Simulation summary

Within PBEsol, antifluorite lithium sulfide (#225) (+2.4% biaxial strain parallel to (111), zero out-of-plane strain) is found to have a mean nearest-neighbour distance of 2.457 Å, a shortest S–neighbor distance in the first coordination shell of 2.457 Å and a maximum distance from S to its first-shell neighbors of 2.498 Å.

Within PBEsol, LaCo2B2 (#139) is found to have a bulk resistivity × MFP, c direction of 10.78 10⁻¹⁶ Ω m².

Within PBEsol, Al4PSb3 (#160) is found to have a ΘD (elastic) of 312.4 K.

CsK2Bi (#225) (in the CsK2Sb lattice) was studied in PBE0@PBE, where its calculated direct gap Eg,dir equals 1.711 eV.

Within PBEsol, GaBPSb (#156) (+1% (0001) biaxial strain) is found to have a volume of 19 Å3/atom.

mercury (Hg) (#191) was studied in PBEsol, where its density of states N(E) averaged over approximately EF ± 0.2 eV equals 0.192 states/eV per atom, its Fermi velocity averaged over the Fermi surface equals 11.88 10⁵ m/s, its C11 equals 40.27 GPa, its C12 equals 37.93 GPa, its C13 equals 27.79 GPa and its C33 equals 38.80 GPa.

Within PBEsol, Li2RhIn (#216) is found to have a crystal density of 6.379 g/cm3, a mean nearest-neighbour distance of 2.695 Å, a lattice constant a of 6.224 Å and an average distance from the In site to its 8 nearest neighbors of 2.695 Å.

Experimentally, unstrained CeO2 (Fm-3m) has a volume of 13.19 Å³/atom (295 K, diffraction). ceria (CeO2) (Fm-3m) (-0.75% biaxial strain in the (001) plane) was studied in MS2, where its volume equals 13 Å3/atom.

Within PBEsol, InBP2 (#156) is found to have a density of states N(E) averaged over approximately EF ± 0.2 eV of 0.142 states/eV per atom, a Voigt–Reuss–Hill shear modulus of 42.83 GPa, a VRH-averaged elastic modulus E of 110.5 GPa, a C11 of 123.2 GPa, a C12 of 53.24 GPa and a C13 of 54.51 GPa.

Measurements on unstrained InP (cubic (-43m), F-43m) find a band gap of 1.35 eV. Within HSE06, zinc-blende InP (F-43m) (+1% uniaxial strain along [111]) is found to have a calculated Eg of 1.3 eV.

In experiments on ZnO (F-43m), the band gap is 3.27 eV (zinc blende). zinc-blende ZnO was studied in PBE, where its calculated direct gap Eg,dir equals 0.858 eV.

In experiments on SrS (Fm-3m), the band gap is 4.1 eV. Within PBEsol, rock-salt SrS (Fm-3m) is found to have a calculated Eg of 2.3 eV.